Calculated properties

## Li5NbO5 in C2/m, Zn substituting for Li (site 2 of 3), 1 in 15
PBEsol results
substitutional energy: 3.19 eV

## BaSn3 in P63/mmc, (0001) surface, 10.8 Å film
r2SCAN results
remark: doubtful: it includes the strain energy of another functional's geometry
surface energy: 0.31 J/m²

## Mg4GaBi in R-3m
PBEsol results
formation enthalpy: -0.16 eV/atom

## Si6As5P, 2D slab
PET-OMAD-S (machine-learned potential) results
formation enthalpy: -0.07 eV/atom

## Sn2AlAu(11-20) slab in P-3m1, No. 164, thickness t = 4.5 Å
PBEsol results
average DOS within approximately ±0.2 eV of the Fermi level: 0.363 states/eV per atom

## InGa2Se3, Ge substituting for In (site 2 of 2) in a sheet, 16.7% Ge
PBEsol results
electron work function: 4.14 eV

## ordered WSe1.5S0.5 in Cm, No. 8, 2D slab, layer number N = 1
LDA results
remark: doubtful
valence band maximum below the vacuum level: 5.36 eV

## β-SiC(110) slab, H-terminated 13.9 Å slab
HSE06@PBE results
CBM depth below vacuum: 3.03 eV

## ZnAgMg2(110) slab in Fm-3m, No. 225, thickness t = 14.1 Å
PBE+D3(BJ) results
electron work function: 3.98 eV

## ordered TiW0.5Mo0.5S4 in Pmm2, No. 25
PBE+D3(BJ) results
remark: doubtful
unit-cell edge length b: 11.81 Å

## Mo2WTaS8 in Pmm2, No. 25, I substituting for S (next to 1 Mo and 2 W), 1 of 16 replaced
PET-OMat-S (machine-learned potential) results
remark: doubtful: it includes the strain energy of another functional's geometry
substitutional energy: 1.60 eV

## wurtzite GaN(11-20) slab, thickness t = 4.8 Å
WC results
CBM depth below vacuum: 4.20 eV
measured: GaN (wurtzite, P63mc): electron affinity 4.1 eV (298 K)

## Sc2Te3 in R-3m, No. 166, 2D slab, layer number N = 1
LDA results
valence band maximum below the vacuum level: 5.42 eV

## ordered Ta0.25Nb0.75As0.25P0.75 in Cm, No. 8, O substituting for P (site 3 of 3), 1 of 9 replaced
r2SCAN results
a-axis length: 11.93 Å
unit-cell edge length b: 3.310 Å
c: 6.723 Å
mean dopant–neighbour distance over the 6 closest atoms: 2.441 Å
relative change in volume per atom: -2.296 %

## CrBO3 in R-3c, No. 167
PBEsol results
theoretical widest gap in the density of states around EF: 1.400 eV
theoretical energy gap between occupied and unoccupied states: 1.400 eV

## GaAgTe2 in I-42d, No. 122
PBEsol results
V/N: 29.8 Å³ per atom
measured: volume 29.51 Å³/atom (diffraction)